We ran LAK on Mo3Rh (Pm-3n) and found that its mean atomic volume is 15.9 Å³ per atom.

We ran DFT-PBEsol on anti-CdI2-type Ti2O and found that its mean atomic volume is 11.9 Å³ per atom.

When HfIr2Ga (I4/mmm) is calculated with DFT (LDA), the mean atomic volume is 15.0 Å³ per atom.

We ran DFT-PBEsol on Pb2Zn2Se3Te (Pm) and found that its mean atomic volume is 27.9 Å³ per atom.

We ran DFT-HSE06 on ScTaTiFe3 (I4/mmm) and found that its mean atomic volume is 13.9 Å³ per atom.

We ran PET-OMat-S+D3(BJ) (machine-learned potential) on MgZn2N2 (P-3m1) (+2% biaxial strain in the (0001) plane) and found that its mean atomic volume is 11.1 Å³ per atom.

We ran DFT-HSE06 on YInOSe2 (P4/nmm) and found that its mean atomic volume is 21.2 Å³ per atom.

We ran DFT-PBEsol on BaHgPH (P4/nmm) and found that its mean atomic volume is 21.0 Å³ per atom.

When Ru2PtAg (Pmmm) is calculated with r2SCAN-L, the mean atomic volume is 15.2 Å³ per atom.

When NiGe (P2_13) is calculated with DFT (LDA), the mean atomic volume is 12.3 Å³ per atom. In the lab, NiGe (Pnma) shows a volume of 13.40 Å³/atom (diffraction).

We ran DFT-PBEsol on LaSc3O6 (R3) and found that its mean atomic volume is 12.5 Å³ per atom.

When RuRh2Pt (I-4m2) is calculated with r2SCAN+rVV10, the mean atomic volume is 14.0 Å³ per atom.